First-principles data

Within DFT (r2SCAN), CsLiZnF4 (space group P4/mmm) (at 4 GPa) is found to have a volume of 15 Å³ per atom.
Within PET-OMat-S (machine-learned potential), ZrHf₄C₅ (space group I4/mmm) (+1.5% biaxial strain in the (001) plane) is found to have a volume of 13 Å³ per atom.
Within DFT-PBEsol, SnZrPb₂O₆ (space group P4/mmm) is found to have a volume of 14 Å³ per atom.
Within DFT-PBE, CoRuSi₄ (space group R3̄m) (at 3 GPa) is found to have a volume of 14 Å³ per atom.
Si₃GeSn₂ (space group Imm2) (-1.5% uniaxial strain along [010]) was studied in DFT-PBE, where its volume equals 26 Å³ per atom.
Within PET-OMat-S (machine-learned potential), SnMg₂GeN₄ (space group Pc) (-1% biaxial strain in the (001) plane) is found to have a volume of 13 Å³ per atom.
Within MACE-MPA-0 (machine-learned potential), PbCaNb2O6 (space group P4/mmm) is found to have a volume of 13 Å³ per atom.
Within PET-OMat-S (machine-learned potential), Ti₇HfSi₈ (space group Cm) (-0.8% uniaxial strain along [010]) is found to have a volume of 15 Å³ per atom.
RuSe2 (space group Pa-3) was studied in DFT (LDA), where its volume equals 17 Å³ per atom. As measured, it has a volume of 17.42 Å³/atom (diffraction).
Pt₃PdSiGe₃ (space group Pm) (-0.8% biaxial strain in the (010) plane) was studied in DFT-PBE, where its volume equals 16 Å³ per atom.
TiSiO4 (space group P2) (+2.25% uniaxial strain along [010]) was studied in DFT-PBEsol, where its volume equals 16 Å³ per atom.
B2NP (space group Cmm2) (at 1 GPa) was studied in PBE+D3(BJ), where its volume equals 12 Å³ per atom.
Within PBE+U, tetragonal Ruddlesden–Popper Ni₃La₄O₁₀ is found to have a volume of 12 Å³ per atom. Experiment gives Ni3La4O10 (Cmce) a volume of 12.16 Å³/atom (diffraction).
Within AM05, ScN (space group Fm-3m) (at 9 GPa) is found to have a volume of 11 Å³ per atom. Experimentally, ScN (Fm-3m) at ambient pressure has a volume of 10.94 Å³/atom (diffraction).
NbBa₂LaO₆ (space group Amm2) was studied in SevenNet-0+D3(BJ) (machine-learned potential), where its volume equals 18 Å³ per atom. Experimentally, NbBa2LaO6 (C2/m) has a volume of 15.61 Å³/atom (300 K, diffraction).
PrCuO2 (space group R-3m) (-2% uniaxial strain along [1-100]) was studied in PET-OMat-S (machine-learned potential), where its volume equals 18 Å³ per atom. Experimentally, unstrained PrCuO2 (R-3m) has a volume of 17.34 Å³/atom (diffraction).
calcite-type AlBO₃ (-1.5% biaxial strain in the (0001) plane) was studied in DFT-PBEsol, where its volume equals 8 Å³ per atom. Measurements on unstrained AlBO3 (R-3c) find a volume of 7.91 Å³/atom (diffraction).
Within PET-OMat-S (machine-learned potential), AgYTe2 (space group P-4m2) (at 1 GPa) is found to have a volume of 37 Å³ per atom.
Within MACE-MPA-0 (machine-learned potential), cubic perovskite TiLaO₃ (at 3 GPa) is found to have a volume of 12 Å³ per atom. Experiment gives TiLaO3 (Pm-3m) at ambient pressure a volume of 12.05 Å³/atom (diffraction).
Mn₂Te₃ (space group R3̄c) (+0.8% biaxial strain in the (0001) plane) was studied in MACE-MPA-0 (machine-learned potential), where its volume equals 26 Å³ per atom.
RuAuC₂O₆ (space group R3̄) was studied in DFT (LDA), where its volume equals 10 Å³ per atom.
Within revTPSS, CuAu-I-type Ga₂SbAs is found to have a volume of 26 Å³ per atom.
ZrO₂ (space group Pca2₁) (-1% biaxial strain in the (001) plane) was studied in rigid-ion Morse (force field), where its volume equals 11 Å³ per atom. Experiment gives unstrained ZrO2 (Pca21) a volume of 11.28 Å³/atom (diffraction).
Ni₃PtFe₄ (space group Cmmm) (+2% uniaxial strain along [010]) was studied in MACE-MPA-0 (machine-learned potential), where its volume equals 12 Å³ per atom.
Within DFT-PBE, ScNbSi2 (space group Amm2) is found to have a volume of 17 Å³ per atom.
CuMgSe₂ (space group P3m1) was studied in AM05, where its volume equals 23 Å³ per atom.
Within PBEsol+D3(BJ), Ca2SSe (space group P-6m2) is found to have a volume of 28 Å³ per atom.
In₂NSb (space group P4̄m2) (at 3 GPa) was studied in DFT (r2SCAN), where its volume equals 23 Å³ per atom.
AlInO₃ (space group P6₃/mmc) was studied in DFT-PBE, where its volume equals 11 Å³ per atom.
TiO₂ (anatase) (-2.25% uniaxial strain along [001]) was studied in DFT (r2SCAN), where its volume equals 11 Å³ per atom. Experiment gives unstrained TiO2 (I41/amd) a volume of 11.35 Å³/atom (298 K, diffraction).
NbCrSe2 (space group P-6m2) (+2% biaxial strain in the (10-10) plane) was studied in MACE-MPA-0 (machine-learned potential) (remark: not the ground state), where its volume equals 23 Å³ per atom.
marcasite-type RuSb₂ was studied in LAK, where its volume equals 23 Å³ per atom. In the lab, RuSb2 (Pnnm) shows a volume of 21.05 Å³/atom (diffraction).